Task: estimate the r²SCAN+rVV10 result for Ruddlesden-Popper Sr2ZrO4 (space group I4/mmm).
Answer: calculated minimum direct band gap 3.89 eV

In experiments on NaMo6Se8 (R-3), the volume is 20.66 Å³/atom (300 K, diffraction).
Q: What does DFT-PBEsol give for Chevrel-phase NaMo6Se8?
A: The V/N is 20.2 Å3/atom.

Q: What does r²SCAN, of the electrons alone, at long wavelengths give for tetragonal CsPb2Cl5 (space group I4/mcm)?
A: The linear birefringence is 0.235 and the index of refraction is 1.946.

Q: What does r²SCAN with spin-orbit coupling give for LaBeN2 (space group Immm)?
A: The r²SCAN bandgap E_g with SOC is 0.00 eV.

Q: What does r²SCANh give for K2NiS2 (space group Immm)?
A: The calculated electronic band gap is 2.03 eV.

Q: What does r²SCAN+rVV10 give for CsK3Se2 (space group Pn-3m)?
A: The V/N is 40.6 Å3/atom.

Task: estimate the DFT-HSE06 result for Li2PbO3 (lithium metaplumbate) (space group C2/c).
Answer: calculated electronic band gap 2.29 eV

Q: What does DFT-r2SCAN give for MgMoN2 (space group P63/mmc)?
A: The E_f is -1.08 eV/atom.

Task: estimate the DFT-r2SCAN result for PbAl2O4 (lead aluminate) (space group Ama2).
Answer: high-frequency dielectric constant 3.55, lowest zone-center optical phonon frequency 33 cm-1 and max. Gamma-point phonon frequency (incl. LO/TO splitting) 908 cm-1

Q: What does DFT-r2SCAN give for CsUNbO6 (space group P21/c)?
A: The net spin moment is 0.00 μB/atom.

Task: estimate the anisotropic Eliashberg theory in PBEsol result for CaCoPt2Si2 (space group Cmmm).
Answer: anisotropic Eliashberg T_c 0.9 K

Q: What does DFT-HSE06 give for BaSrBiTaO6 (space group P21)?
A: The E_f is -2.56 eV/atom.

Q: What does r²SCAN+rVV10 give for HgTi2Si2N5 (space group R-3m)?
A: The E_f is -1.37 eV/atom.

Q: What does r²SCAN+rVV10 give for Na2CaHg (space group P4mm)?
A: The crystallographic density D_x is 3.78 g/cm3, the formation energy ΔE_cp relative to the most competing phases is 39 meV per atom, the atomization energy per atom is 1.57 eV/atom and the electronic DOS g(E_F) is 0.50 per eV per atom.

Q: What does r²SCAN, of the electrons alone, at long wavelengths give for Bi2ZrB2O8 (space group R-3m)?
A: The linear birefringence is 0.117 and the index of refraction is 2.430.

Q: What does DFT-r2SCAN give for RbLiTe (space group P4/nmm)?
A: The ion-clamped dielectric constant (r²SCAN) is 4.09.

Q: What does HSE06, of the electrons alone, at long wavelengths give for H2O2 (dihydrogen dioxide) (space group P41212)?
A: The linear birefringence is 0.010 and the index of refraction is 1.433.

Task: estimate the AMSET (r²SCAN's bands fitted to HSE06's, with spin-orbit coupling) result for wadeite-type potassium tetrasilicate (temperature: 300, bands: hse06, carriers: holes, doping: 19).
Answer: AMSET hole drift mobility at T = 300 K 3 cm2/V·s, AMSET-calculated p-type mobility at 300 K along the axis with the second-highest mobility 2 cm2/V·s, fraction of hole scattering due to polar phonons in the pure crystal at 300 K 97 %, polar optical phonon scattering rate of holes in the pure crystal at 300 K 195.7 per ps, μ_h (p = 10¹⁹ cm⁻³, 300 K, AMSET) 3 cm2/V·s and AMSET-predicted p-type electrical conductivity at a carrier density of 10¹⁹ cm⁻³ and T = 300 K 5 S/cm

Task: estimate the DFT-PBE result for VMnFe2Co2 (space group P3m1).
Answer: calculated electronic band gap 0.00 eV

Q: What does DFT-HSE06 give for rhombohedral K2Sn2O3 (space group R-3m)?
A: The calculated minimum direct band gap is 1.73 eV.

Task: estimate the DFT (LDA) result for PbMgSe2 (space group Pmn21).
Answer: E_f -0.86 eV/atom

Task: estimate the DFT-r2SCAN result for Be2AlCN (space group R3m).
Answer: E_f -0.76 eV/atom

Q: What does r²SCAN+rVV10 give for La3Ge2Br2Cl (space group C2/m) (no spin)?
A: The V/N is 27.1 Å3/atom.

Task: estimate the DFT-r2SCAN result for Li2InSb (space group Fm-3m).
Answer: E_f -0.44 eV/atom

Q: What does DFT-r2SCAN give for SrUO4 (strontium monouranate) (space group Cmmm)?
A: The V/N is 16.4 Å3/atom.

Task: estimate the DFT-r2SCAN result for PdSe2Br6 (space group C2/m).
Answer: electric field gradient V_zz at the Br site 76.00 10²¹ V/m², Br quadrupolar asymmetry parameter η_Q 0.12, ν_NQR(⁷⁹Br) 284.3 MHz and ⁷⁹Br quadrupolar coupling constant C_Q 567.3 MHz

Q: What does DFT-r2SCAN give for NaGeCl3 (space group R3c)?
A: The E_f is -1.36 eV/atom.

Q: What does DFT-r2SCAN give for NaTl2BiF6 (space group Fm-3m)?
A: The net spin moment is 0.00 μB/atom.

Task: estimate the r²SCAN+rVV10 result for PdGeO3 (space group Pmma).
Answer: E_f -1.21 eV/atom

Task: estimate the DFT-r2SCAN result for LiMgPtSi (space group F-43m).
Answer: V/N 14.1 Å3/atom

Task: estimate the DD-r²SCANH with spin-orbit coupling result for Sb2TeS2 (space group P21/c).
Answer: E_g^dir − E_g (DD-r2SCANH) 0.10 eV

Q: What does r²SCAN, of the electrons alone, at long wavelengths give for LiBiF6 (lithium hexafluorobismuthate) (space group R-3)?
A: The index of refraction is 1.527 and the linear birefringence is 0.000.